{"compound": "AlP3", "space_group": "R-3m", "method": "DFT (r2SCAN)", "a-axis length [angstrom]": 7.141, "c-axis lattice parameter [angstrom]": 9.306, "density [g/cc]": 2.907, "average distance from each atom to its closest neighbor [angstrom]": 2.274}
{"compound": "ScSnSbTe4", "space_group": "R3m", "system": "+2% [0001] uniaxial strain", "method": "r2SCAN+rVV10", "a-axis length [angstrom]": 4.254, "c-axis lattice parameter [angstrom]": 42.56, "density [g/cc]": 5.944, "average distance from each atom to its closest neighbor [angstrom]": 2.981, "shortest bond length from Sc to its first coordination sphere [angstrom]": 2.881, "maximum first-shell bond length around scandium [angstrom]": 3.047}
{"compound": "CsLiGeF6", "space_group": "P312", "method": "hybrid DFT (HSE06)", "a-axis length [angstrom]": 5.229, "c-axis lattice parameter [angstrom]": 6.513, "density [g/cc]": 3.516, "average distance from each atom to its closest neighbor [angstrom]": 1.966, "shortest bond length from F to its first coordination sphere [angstrom]": 1.806, "maximum first-shell bond length around fluorine [angstrom]": 1.806}
{"compound": "VCr3B2", "space_group": "Fmm2", "system": "+0.8% uniaxial strain along [001]", "method": "DFT (r2SCAN)", "a-axis length [angstrom]": 4.278, "unit-cell parameter b [angstrom]": 7.316, "c-axis lattice parameter [angstrom]": 7.333, "density [g/cc]": 6.615, "average distance from each atom to its closest neighbor [angstrom]": 2.180, "shortest bond length from B to its first coordination sphere [angstrom]": 2.139}
{"compound": "3R-TaS2", "space_group": "R3m", "system": "-1% uniaxial strain along [0001]", "method": "r2SCAN+D3(BJ)", "a-axis length [angstrom]": 3.320, "c-axis lattice parameter [angstrom]": 18.13, "density [g/cc]": 7.054, "average distance from each atom to its closest neighbor [angstrom]": 2.465, "shortest bond length from Ta to its first coordination sphere [angstrom]": 2.464, "maximum first-shell bond length around tantalum [angstrom]": 2.466, "lab value": "unstrained TaS2 (3R, R3m): a = 3.32, c = 17.9 Å; unstrained TaS2 (phase not stated): density = 6.86 g/cm³"}
{"compound": "CuZn2Al", "space_group": "I-4m2", "method": "DFT (r2SCAN)", "a-axis length [angstrom]": 3.798, "c-axis lattice parameter [angstrom]": 7.589, "density [g/cc]": 6.712, "average distance from each atom to its closest neighbor [angstrom]": 2.684}
{"compound": "In4GaAsSb4", "space_group": "Imm2", "method": "DFT (r2SCAN)", "a-axis length [angstrom]": 4.516, "unit-cell parameter b [angstrom]": 4.516, "c-axis lattice parameter [angstrom]": 31.91, "density [g/cc]": 5.567, "average distance from each atom to its closest neighbor [angstrom]": 2.740, "shortest bond length from Sb to its first coordination sphere [angstrom]": 2.693}
{"compound": "TiCuGa2", "space_group": "C2/m", "method": "DFT (r2SCAN)", "a-axis length [angstrom]": 5.511, "unit-cell parameter b [angstrom]": 5.510, "c-axis lattice parameter [angstrom]": 3.755, "density [g/cc]": 7.307, "average distance from each atom to its closest neighbor [angstrom]": 2.705, "mean interatomic distance between copper and its 12 nearest neighbouring atoms [angstrom]": 2.722}
{"compound": "Mg2SeTe", "space_group": "R-3m", "system": "+0.5% [1-100] uniaxial strain", "method": "DFT (r2SCAN)", "a-axis length [angstrom]": 4.051, "c-axis lattice parameter [angstrom]": 19.77, "density [g/cc]": 4.539, "average distance from each atom to its closest neighbor [angstrom]": 2.824, "shortest bond length from Se to its first coordination sphere [angstrom]": 2.792, "maximum first-shell bond length around selenium [angstrom]": 2.805}
{"compound": "SrN6", "space_group": "Fddd", "method": "hybrid DFT (HSE06)", "a-axis length [angstrom]": 6.120, "unit-cell parameter b [angstrom]": 11.58, "c-axis lattice parameter [angstrom]": 12.03, "density [g/cc]": 2.674, "average distance from each atom to its closest neighbor [angstrom]": 1.384, "mean interatomic distance between strontium and its 8 nearest neighbouring atoms [angstrom]": 2.719, "lab value": "a = 6.12, b = 11.546, c = 11.826 Å (single crystal, single-crystal X-ray diffraction, on the paper's own axes), density = 2.73 g/cm³"}
{"compound": "HfSe2I2", "space_group": "C2/m", "method": "r2SCAN+D3(BJ)", "a-axis length [angstrom]": 7.263, "unit-cell parameter b [angstrom]": 12.69, "c-axis lattice parameter [angstrom]": 7.498, "density [g/cc]": 6.063, "average distance from each atom to its closest neighbor [angstrom]": 2.647, "angle β between the conventional lattice vectors a and c [degrees]": 110.7}
{"compound": "RbLiTe", "space_group": "P4/nmm", "method": "DFT (r2SCAN)", "a-axis length [angstrom]": 4.957, "c-axis lattice parameter [angstrom]": 7.954, "density [g/cc]": 3.739, "average distance from each atom to its closest neighbor [angstrom]": 3.141}
{"compound": "LaNbS4", "space_group": "C2/c", "method": "hybrid DFT (HSE06)", "a-axis length [angstrom]": 8.137, "unit-cell parameter b [angstrom]": 13.83, "c-axis lattice parameter [angstrom]": 6.186, "density [g/cc]": 4.260, "average distance from each atom to its closest neighbor [angstrom]": 2.450, "angle β between the conventional lattice vectors a and c [degrees]": 126.2}
{"compound": "Ta2WZn", "space_group": "P4/mmm", "method": "DFT (r2SCAN)", "a-axis length [angstrom]": 3.277, "c-axis lattice parameter [angstrom]": 6.103, "density [g/cc]": 15.48, "average distance from each atom to its closest neighbor [angstrom]": 2.773, "mean interatomic distance between tantalum and its 14 nearest neighbouring atoms [angstrom]": 2.958}
{"compound": "Cs2SrSn2Se4", "space_group": "C2/m", "method": "hybrid DFT (HSE06)", "a-axis length [angstrom]": 18.52, "unit-cell parameter b [angstrom]": 4.291, "c-axis lattice parameter [angstrom]": 9.157, "density [g/cc]": 4.662, "average distance from each atom to its closest neighbor [angstrom]": 2.926, "angle β between the conventional lattice vectors a and c [degrees]": 117.4}
{"compound": "Mo3SnS7Te", "space_group": "P3m1", "system": "+0.5% [1-100] uniaxial strain", "method": "r2SCAN+D3(BJ)", "a-axis length [angstrom]": 3.328, "c-axis lattice parameter [angstrom]": 24.95, "density [g/cc]": 5.279, "average distance from each atom to its closest neighbor [angstrom]": 2.477, "shortest bond length from Te to its first coordination sphere [angstrom]": 2.703, "maximum first-shell bond length around tellurium [angstrom]": 2.707}